Simulation summary

Task: estimate the HSEsol result for Sr2AgZn (Fm-3m).
Answer: density of states within about 0.2 eV of the Fermi level 0.755 states/eV per atom and mean Fermi velocity 5.812 10⁵ m/s

Task: estimate the r2SCAN result for Y2AuCu (P4/mmm).
Answer: lattice constant a 4.997 Å, lattice constant c 3.526 Å, density 8.266 g/cm³ and mean distance to the nearest neighbour 3.058 Å

Task: estimate the MACE-MPA-0 (machine-learned potential) result for La2Au3Zn (Pmm2).
Answer: shear modulus (Hill average) 18.06 GPa, Young's modulus (Hill average) 49.81 GPa, Poisson's ratio (Hill average) 0.379, longitudinal speed of sound in a polycrystal 2.943 km/s, transverse speed of sound in a polycrystal 1.300 km/s and elastic Debye temperature 151.0 K

Task: estimate the HSE06 result for Zr4NiPd (I422) (remark: without LO-TO splitting).
Answer: highest zone-center phonon frequency 221 cm⁻¹

Task: estimate the PBEsol result for KICl2 (R-3m) (lattice fixed to that of RbICl2) (remark: without LO-TO splitting).
Answer: highest zone-center phonon frequency 261 cm⁻¹

Task: estimate the r2SCAN result for Cs3SO4F (P-43m) (remark: without LO-TO splitting).
Answer: highest zone-center phonon frequency 1082 cm⁻¹

Task: estimate the r2SCAN+D3(BJ) result for Ta4Pt (Fmmm).
Answer: volume 17.2 Å³ per atom

Q: What does HSE06 give for perovskite Ti3AlC (remark: doubtful: it includes the strain energy of another functional's geometry)?
A: The formation energy is -0.69 eV per atom.

Task: estimate the MACE-MPA-0 (machine-learned potential) result for MgZrGa6 (P4/mmm).
Answer: volume 17.8 Å³ per atom

Q: What does r2SCAN give for Mg2GeO4 (Fd-3m) (+1.2% uniaxial strain along [001]) (remark: without LO-TO splitting)?
A: The highest zone-center phonon frequency is 764 cm⁻¹.
In experiments on unstrained Mg2GeO4 (Fd-3m), the highest zone-centre phonon is 777 cm⁻¹ (powder, Raman).

Q: What does LDA give for Sr3PbO4 (Pm-3m) (lattice fixed to that of Sr3CaO4)?
A: The calculated smallest direct gap is 1.438 eV.

Task: estimate the r2SCAN+rVV10 result for NbTe2 (R3m) (remark: without LO-TO splitting).
Answer: highest zone-center phonon frequency 237 cm⁻¹
Experimentally, NbTe2 (monoclinic distorted 1T, C2/m) has a highest zone-centre phonon of 254.1 cm⁻¹ (Raman spectroscopy).

Task: estimate the HSE06 result for Zr3PdCu2Al3 (P-62m).
Answer: calculated band gap 0.00 eV

Task: estimate the PBEsol result for Rb2SeCl4I2 (I4/mmm).
Answer: mean electron effective mass 0.28 electron masses

Q: What does ωB97X give for Ca3SiO (Imma) (uniaxial ε_[010] = -3.6%, ε_⊥ = 0)?
A: The calculated band gap is 3.76 eV.
In the lab, unstrained Ca3SiO (Imma) shows a band gap of 0.87 eV (powder, diffuse reflectance).

Task: estimate the PBEsol result for In4LaY (F-43m) (remark: without LO-TO splitting).
Answer: highest zone-center phonon frequency 207 cm⁻¹

Task: estimate the r2SCAN+rVV10 result for MgIn2GeN4 (I-4).
Answer: volume 13.5 Å³ per atom

Task: estimate the LDA result for CoAuCu (P3m1).
Answer: density of states within about 0.2 eV of the Fermi level 1.055 states/eV per atom, mean Fermi velocity 3.131 10⁵ m/s, spin polarisation near the Fermi level -68.89 % and largest spin moment on one atom 1.626 μB

Q: What does HSE06 give for SrRuTeO6 (P312)?
A: The volume is 14.1 Å³ per atom.

Q: What does optB88-vdW give for Sr2LaTaO6 (C2/m)?
A: The volume is 15.4 Å³ per atom.

Task: estimate the r2SCAN result for Al3AsSb2 (P3m1) (at 2 GPa).
Answer: volume 26.4 Å³ per atom

Q: What does SG4 give for C2BrNO (P-1)?
A: The mean electron effective mass is 4.81 electron masses.

Q: What does HSE06 give for BaSrZnAs2 (Cmc21) (lattice fixed to that of BaSrZnP2)?
A: The calculated band gap is 1.16 eV.

Task: estimate the r2SCAN+D3(BJ)-ATM result for Fr2Li3I5 (C2/m).
Answer: formation energy -1.71 eV per atom

Q: What does PBEsol give for W2N (P63/mmc) (+1.5% biaxial strain in the (10-10) plane)?
A: The lowest optical phonon at the zone centre (negative if imaginary) is 54.74 cm⁻¹.

Task: estimate the PBEsol result for VSe (P63/mmc) ([0001] axis strained uniaxially by -1%) (remark: not the ground state; without LO-TO splitting).
Answer: highest zone-center phonon frequency 255 cm⁻¹

Q: What does PBEsol+DMFT give for L10 CoPt (P4/mmm) (+2.4% uniaxial strain along [110], other dimensions held)?
A: The largest lasting moment of a d shell in the paramagnet is 1.532 μB, the largest instantaneous moment of a d shell is 1.896 μB and the mass enhancement of the quasiparticles is 3.811.

Q: What does mBJ give for MgLaAgP2 (P3m1)?
A: The mean electron effective mass is 0.76 electron masses.

Task: estimate the LAK result for V3Re (Fm-3m).
Answer: density of states within about 0.2 eV of the Fermi level 1.046 states/eV per atom and mean Fermi velocity 4.223 10⁵ m/s

Q: What does HSE06 give for In2TlAl2Sb5 (Imm2)?
A: The calculated smallest direct gap is 0.476 eV.

Task: estimate the evGW0@r2SCAN result for GaAl2As2Bi (Cm) (lattice fixed to that of GaAl2As2Sb).
Answer: calculated smallest direct gap 1.369 eV

Q: What does LDA give for Fe5Ni (P4/mmm) (remark: not the ground state)?
A: The density of states within about 0.2 eV of the Fermi level is 0.931 states/eV per atom, the spin polarisation near the Fermi level is -21.94 % and the largest spin moment on one atom is 2.461 μB.